Formula & Symmetry & Case & Method & Remark & Result & observed \\
\hline
Sn3N4 & P31c & - & GGA-PBEsol & - & density 5.789 g/cm³; mean distance to the nearest neighbour 2.030 Å; lattice constant a 9.105 Å; lattice constant c 6.588 Å; mean distance from the Sn site to its 4 nearest neighbours 2.041 Å & Sn3N4 (γ, spinel, Fd-3m): density 7.42 g/cm³ \\
Hf$_{5}$CN$_{4}$ & R$\bar{3}$m & under biaxial strain of -2.4% in the (0001) plane & MS2 & - & calculated band gap 0.00 eV & - \\
InGa3O6 & Cm & -2% biaxial strain in the (010) plane & B3LYP & - & calculated band gap 3.83 eV & In0.5Ga1.5O3 (alloy, monoclinic beta-Ga2O3 type (dominant), C2/m): band gap 4.55 eV (film) \\
ScAlO$_{3}$ (scandium aluminate) & I4/mcm & - & MS2 & doubtful: it includes the strain energy of another functional's geometry & energy of formation -3.32 eV per atom & - \\